monoclinic Rb2C10Te3 [P2/m, no. 10] | r2SCAN+rVV10 | volume 20.4 Å³ per atom
orthorhombic Tm3Pt2Ga9 [Immm, no. 71] | DFT-r2SCAN | volume 17.8 Å³ per atom
monoclinic Ba2HfS5 [P2, no. 3] | r2SCAN+rVV10 | volume 26.9 Å³ per atom
orthorhombic CaLaMgGaO5 [P212121, no. 19] | DFT-HSE06 | volume 13.1 Å³ per atom
monoclinic CsSc5Hf2Se6S6 [C2/m, no. 12] | r2SCAN+rVV10 | volume 26.8 Å³ per atom
monoclinic MgSi16O32 [P2/m, no. 10] | DFT-r2SCAN | volume 16.9 Å³ per atom
orthorhombic CaFe6Al6 [Immm, no. 71] | DFT-r2SCAN | volume 14.2 Å³ per atom
Ta2MnAl3 [P63/mmc] | DFT-r2SCAN | volume 15.2 Å³ per atom
cubic CoAl3O6 [Ia-3, no. 206] | DFT-r2SCAN | volume 8.8 Å³ per atom
triclinic AgNiF6 [P-1, no. 2] | r2SCAN+U+rVV10 | volume 11.7 Å³ per atom
tetragonal Eu3GaO [P4/mbm, no. 127] | DFT-r2SCAN | volume 24.3 Å³ per atom
tetragonal Ag2WSe4 [I-42m, no. 121] | r2SCANh | volume 28.4 Å³ per atom
orthorhombic Ag8Ru8O27 [C222, no. 21] | DFT-r2SCAN | volume 12.0 Å³ per atom
ZrGa3 [I4/mmm] | DFT-r2SCAN | volume 17.1 Å³ per atom
Ni6Ir15Pt4Ga2 [C2/m] | DFT-r2SCAN | volume 13.7 Å³ per atom
rhombohedral Sb4Te [R-3m, no. 166] | r2SCAN+D4 | volume 31.1 Å³ per atom
triclinic Nd6Mg3O2N2Se6F2 [P-1, no. 2] | DFT-r2SCAN | volume 20.3 Å³ per atom
Nb2MnAl3 [P63/mmc] | DFT-r2SCAN | volume 15.5 Å³ per atom
cubic Co15Ga16Sn [Fm-3m, no. 225] | DFT-r2SCAN | volume 12.2 Å³ per atom
triclinic Mg3W2O10 [P-1, no. 2] | r2SCAN+U | volume 11.3 Å³ per atom
hexagonal barium aluminum tantalate (Ba2AlTaO6) [P63/mmc, no. 194] | DFT-r2SCAN | volume 13.1 Å³ per atom
Cu3Ge2Nb2O12 [Pn-3] | r2SCANh | volume 10.3 Å³ per atom
trigonal Ca3Mg3TlIn2Si3SbAs2 [P31m, no. 157] | DFT-r2SCAN | volume 24.8 Å³ per atom
monoclinic vanadium monoxide (VO) [C2/m, no. 12] | DFT-r2SCAN | volume 10.3 Å³ per atom [expt.: VO (Fm-3m): volume 8.74 Å³/atom (diffraction)]
monoclinic BiRh2Te3 [Pc, no. 7] | DFT-r2SCAN | volume 24.3 Å³ per atom
monoclinic ordered InAs0.6P0.4 [C2, no. 5] | DFT-r2SCAN | volume 27.4 Å³ per atom
monoclinic Li5AgO4 [C2/m, no. 12] | DFT-r2SCAN | volume 10.1 Å³ per atom
trigonal Mg15Te4Se11 [P3m1, no. 156] | DFT-r2SCAN | volume 28.2 Å³ per atom
hexagonal Sc2Mg3Sn3 [P63/mcm, no. 193] | DFT-r2SCAN | volume 24.1 Å³ per atom
trigonal KWO3F [P321, no. 150] | DFT-r2SCAN | volume 15.5 Å³ per atom
AgTh2Nb3O12 [C2/c] | DFT-r2SCAN | volume 13.4 Å³ per atom
AgSbO3 [Pmma] | SCAN | volume 13.0 Å³ per atom [expt.: AgSbO3 (Fd-3m): volume 13.44 Å³/atom (298 K, diffraction)]